compound & space group & system & functional & remark & result & experiment \\
\hline
ferroelectric lithium niobate & R3c & -0.75% biaxial strain in the (0001) plane & SCAN & - & theoretical E$_{g}$ (direct) 3.938 eV & unstrained LiNbO3 (R3c): smallest direct gap = 4.0 eV (single crystal, 298 K, direct transition) \\
RuCoRh & I4mm & - & DFT-PBEsol & doubtful & magnetization M 0.22 μ_B/atom & - \\
Li$_{2}$Fe$_{3}$TeO$_{8}$ & P6$_{3}$mc & - & DFT-PBE & - & a-axis length 5.956 Å; c 9.885 Å; D$_{calc}$ 4.779 g/cm3; average nearest-neighbor distance ⟨d$_{NN}$⟩ 1.965 Å; min. O–1NN distance 1.842 Å; longest O bond length in the first coordination shell 2.124 Å & - \\
boron nitride & P$\bar{6}$m2 & - & rev-vdW-DF2 & - & modulus of rigidity (Hill average) 96.28 GPa; polycrystalline Young's modulus (Hill) 235.0 GPa; elastic constant C$_{11}$ 889.1 GPa; elastic constant C$_{12}$ 201.3 GPa; elastic constant C$_{13}$ -0.49 GPa & BN (cubic, F-43m): shear modulus = 409 GPa (isotropic average); BN (hexagonal, P63/mmc): Young's modulus = 35 GPa (ceramic, hot-pressed, perpendicular direction) \\
magnesium metasilicate & R32 & -1.2% uniaxial strain along [1-100] & HSE06@PBE & - & theoretical E$_{g}$ (direct) 7.007 eV & unstrained MgSiO3 (enstatite, Pbca): band gap = 8.8 eV (300 K, normal-incidence specular reflectance) \\
indium monoselenide & - & ultrathin sheet, -1.2% uniaxial strain in its plane, at right angles to a shortest lattice vector & DFT-PBE & - & average nearest-neighbor distance ⟨d$_{NN}$⟩ 2.666 Å; thickness t measured between outermost atomic centres 5.392 Å; min. In–1NN distance 2.666 Å; longest In bond length in the first coordination shell 2.815 Å; in-plane strain perpendicular to the loading direction 0.344 % & - \\
Hg$_{2}$ZnTe$_{3}$ & C2 & -0.5% uniaxial strain along [100] & DFT-PBE & - & a-axis length 7.480 Å; length of lattice vector b 4.938 Å; c 10.38 Å; D$_{calc}$ 7.380 g/cm3; average nearest-neighbor distance ⟨d$_{NN}$⟩ 2.709 Å; min. Te–1NN distance 2.684 Å & - \\
TaWMo2S8 & Pmm2 & +3.6% uniaxial strain along [100] & DFT (LDA) & - & electronic DOS in a window of about ±0.4 eV centered on the Fermi energy 0.220 states/eV per atom & - \\
Zr2InB & P63/mmc & +4.5% shear strain between [11-20] and [1-100] & PBEsol+SOC & - & electronic DOS in a window of about ±0.2 eV centered on the Fermi energy 0.725 states/eV per atom & - \\
CuInF$_{4}$ & Cmmm & - & DFT (r2SCAN) & - & theoretical bandgap energy 0.00 eV & - \\
HfWO$_{5}$ & Pmc2$_{1}$ & - & SevenNet-0 (machine-learned potential) & without LO-TO splitting & maximum zone-center phonon frequency (no LO-TO splitting) 946 cm^-1 & - \\
Mg$_{2}$TiSiO$_{6}$ & Cm & - & DFT-PBEsol & doubtful & electron effective mass 1.72 m₀ & - \\
Y3Sc4GaN8 & Pmmm & - & PET-MAD-S 1.6 (machine-learned potential) & - & mean atomic volume 12.5 Å^3/atom & - \\
Li$_{2}$Mn$_{3}$GaO$_{8}$ & R$\bar{3}$m & +0.75% shear strain between [11-20] and [0001] & DFT-PBEsol & - & theoretical bandgap energy 0.00 eV & - \\
Ag2LiCl2Br & P3m1 & - & DFT-PBE & doubtful & harmonic mean of the directional hole effective masses 0.866 m₀ & - \\
wurtzite AlAs & P63mc & -1.5% biaxial strain in the (0001) plane & DFT-PBEsol & - & ε(0) 11.4 & unstrained AlAs (F-43m): static permittivity = 10.06 (300 K, derived from the measured refractive index) \\